Computed values

CuAg3V4O12 (Immm) was studied in PBEsol+DMFT, where its largest screened d-shell local moment in the paramagnetic phase equals 0.771 μ_B, its maximum short-time (τ = 0) d-shell moment equals 1.525 μ_B and its quasiparticle mass enhancement equals 2.383.
CaLaFe4Ge4 (P4/mmm) (on the lattice of CaLaRu4Ge4) was studied in hybrid DFT (HSE06), where its calculated band gap equals 0.00 eV.
stannite Cu2CdGeSe4 (I-42m) (-4.5% biaxial strain in the (100) plane, other dimensions held) was studied in r²SCAN0, where its calculated band gap equals 1.98 eV. Experiment gives unstrained Cu2CdGeSe4 (tetragonal stannite, I-42m) a band gap of 1.2 eV (single crystal, 300 K, optical absorption).
CaHfN2 (Pmmn) was studied in DFT (LDA), where its calculated lowest direct bandgap equals 1.695 eV.
Ta4ReTe10 (Cm) (+2% biaxial strain in the (001) plane, other dimensions held) was studied in DFT (r2SCAN), where its mean density of states in a window of roughly ±0.4 eV centred on EF equals 0.478 states/eV per atom.
VTe2 (P63mc) (at 1 GPa) was studied in hybrid DFT (HSE06) (remark: doubtful), where its total magnetic moment per atom equals 0.52 Bohr magnetons per atom.
Within DFT-PBEsol, AgZnF3 (Pm-3m) is found to have a formation energy per atom of -1.66 eV/atom.
DyCu2Si2 (I4/mmm) (-1% uniaxial strain along [001]) was studied in DFT-PBEsol, where its total magnetic moment per atom equals 0.94 Bohr magnetons per atom.
Within hybrid DFT (HSE06), Rb2O (Pnma) is found to have a calculated band gap of 3.28 eV.
Within PET-OMat-S (machine-learned potential), PdAl2 (Fm-3m) is found to have a Hill-averaged shear modulus GH of 21.46 GPa, a VRH Young's modulus of 60.40 GPa, an elastic constant C11 of 130.2 GPa, an elastic constant C12 of 97.19 GPa, an elastic constant C44 of 25.58 GPa and a νH of 0.407.
Mo6Al7 (R-3m) (+2% uniaxial strain along [0001], other dimensions held) was studied in PET-OMAD-S (machine-learned potential), where its energy difference ΔE with respect to the unstrained lattice equals 6.021 meV/atom and its uniaxial stress (tension positive) equals 6.471 GPa.
Within hybrid DFT (HSE06), Ta6WMo5 (Immm) is found to have an atomic volume of 16.5 Å³/atom.
Within hybrid DFT (HSE06), Rb2Li4Ac2BiSb3 (Cm) is found to have a unit cell dimension a of 20.89 Å, a lattice parameter b of 4.847 Å, a length of lattice vector c of 8.392 Å, a D_calc of 5.235 g cm⁻³, a ⟨dNN⟩ of 3.062 Å and a lattice angle β of the conventional cell of 113.7 °.
CsTiSe2 (C2/c) (-2% biaxial strain in the (100) plane) was studied in hybrid DFT (HSE06), where its electron effective mass m* equals 1.73 m₀.
Within hybrid DFT (HSE06), MgHgZn2TeSe3 (Cm) (+3% biaxial strain in the (001) plane) is found to have a unit cell dimension a of 8.649 Å, a lattice parameter b of 8.707 Å, a length of lattice vector c of 7.248 Å, a D_calc of 5.456 g cm⁻³, a ⟨dNN⟩ of 2.561 Å and a shortest Mg–neighbor distance in the first coordination shell of 2.581 Å.
Within MACE-MPA-0 (machine-learned potential), YSc4Pt5 (P4/mmm) is found to have an elastic constant C44 of 45.17 GPa, a νH of 0.361, a longitudinal wave velocity of the polycrystalline aggregate of 4.005 km/s, a polycrystalline shear wave velocity of 1.869 km/s and a Debye temperature from elastic constants of 236.6 K.